[r2SCAN+rVV10] hexagonal BAs (space group P6₃/mmc) (remark: without LO-TO splitting): highest optical phonon frequency at Γ = 845 1/cm [experimental value: BAs (zinc blende, F-43m): highest zone-centre phonon 698 cm⁻¹ (single crystal, 294 K, Raman spectroscopy)]
[DFT-LDA] Pt: electronic DOS in a window of about ±0.2 eV centered on the Fermi energy = 1.742 states/eV per atom, average vF = 4.472 10⁵ m/s, directionally averaged bare plasma frequency = 9.061 eV, direction-averaged ρλ = 3.414 10⁻¹⁶ Ω m² [experimental value: plasma energy 5.15 eV (Drude fit by eye to infrared optical constants)]
[GGA-PBEsol] alpha-Si3N4 (space group P31c), -1.5% uniaxial strain along [11-20]: theoretical band gap = 4.59 eV [experimental value: unstrained Si3N4 (P31c): optical gap 5.6 eV (powder, diffuse reflectance edge)]
[PET-OMAD-S (machine-learned potential)] hexagonal InBN₂ (space group P6̄m2): single-crystal elastic constant C11 = -1397 GPa, single-crystal elastic constant C12 = 1869 GPa, single-crystal elastic constant C13 = 112.1 GPa, single-crystal elastic constant C33 = 191.3 GPa, single-crystal elastic constant C44 = 86.73 GPa
[GGA-PBE] rhombohedral Ge₂SSe (space group R3̄m): V/N = 21.4 Å³/atom
[revPBE] GeCrTe₃, 2D sheet, +4% biaxial strain in its plane: ionization potential (IP) = 5.46 eV
[LDA+U] tetragonal HfWO₅ (space group I4mm): V/N = 18.8 Å³/atom
[PBE+D3(BJ)] hexagonal WMoO₄ (space group P6̄m2), -3% biaxial strain in the (0001) plane, other dimensions held: theoretical Eg (direct) = 1.479 eV